Calculated properties

## anatase-type ZrO2 (I41/amd)
DFT (PBEsol) results
remark: without LO-TO splitting
highest zone-center phonon: 618 cm⁻¹
observed: ZrO2 (monoclinic, P21/c): highest zone-centre phonon 753 cm⁻¹ (powder, Raman spectroscopy)

## Ta2NbMoP4 (P3m1), +4.5% biaxial strain in the (0001) plane
DFT (PBEsol) results
computed band gap: 0.00 eV